Crystal & Space group & Theory & Result & experimental value \\
\hline
AlIrRuCr & F-43m & r2SCAN & formation energy -0.59 eV/atom & - \\
YBi2F11 & Ibam & r2SCAN & electrons per atom (filled shells, F 2p) 5.6; band centre from the Fermi level (filled shells, F 2p) -3.26 eV & - \\
Al2SrBaGe2 & P-3m1 & r2SCAN & quadrupole coupling size (Sr) 4.88 MHz; highest NQR line (Sr) 0.814 MHz; field gradient Vzz (Al) 0.10 ×10²¹ V/m²; field gradient's asymmetry (Al) 0.00; quadrupole coupling size (Al) 0.347 MHz; highest NQR line (Al) 0.104 MHz & - \\
Mg2Si5N8 & Cc & r2SCAN & elastic constant (C44) 120 GPa; elastic constant (C55) 111 GPa; elastic constant (C66) 106 GPa; elastic constant (C15) -11.2 GPa; elastic constant (C25) 5.7 GPa; elastic constant (C35) -17.7 GPa & - \\
Ga2Cu2PdLa & Cmmm & r2SCAN & field gradient Vzz (La) 5.45 ×10²¹ V/m²; field gradient's asymmetry (La) 0.67; quadrupole coupling size (La) 27.2 MHz; highest NQR line (La) 5.54 MHz; field gradient Vzz (Pd) 6.24 ×10²¹ V/m²; field gradient's asymmetry (Pd) 0.79 & - \\
AuPrGe & P63mc & r2SCAN & formation energy -0.93 eV/atom & - \\
ZnPdSr & Pnma & r2SCAN & wavelength (dip in reflectance) 720 nm; reflectance (dip in reflectance) 56 % & - \\
Cu2CdSiSe3S & Cm & r2SCAN & electron density of states mass 0.14 m_e; effective density of conduction states at 300 K 1.4e+18 per cm³; distance to the next conduction band 1.03 eV; hole mass 0.87 m_e; hole density of states mass 1.8 m_e; effective density of valence states at 300 K 6.2e+19 per cm³ & - \\
V2Li3O4F2 & P21/m & r2SCAN+U & formation energy -2.68 eV/atom & - \\
Heusler SnPd2Tm & - & r2SCAN & colour CIELAB (L*) 80; colour CIELAB (a*) -8; colour CIELAB (b*) 27; colour CIELAB (C*) 28 & - \\
AgK2RbF4 & Cmcm & r2SCAN & electron effective mass 0.67 m_e & - \\
titanium(III) phosphate & C2/c & r2SCAN+U & volume 12.3 Å³/atom & TiPO4 (Cmcm): volume = 11.09 Å³/atom (diffraction) \\
Sc3Zr3RuTe2 & P-62m & r2SCAN & resistivity times mean free path along worst axis 47.9 ×10⁻¹⁶ Ω m² & - \\
ScCuAu4Al2 & R-3m & r2SCAN & calculated band gap with spin-orbit coupling 0.00 eV & - \\
Ni5SiSb & P4/mmm & r2SCAN & volume 12.3 Å³/atom & - \\
Y3Pd20P6 & Fm-3m & r2SCAN & field gradient Vzz (P) 0.54 ×10²¹ V/m²; field gradient's asymmetry (P) 0.00 & - \\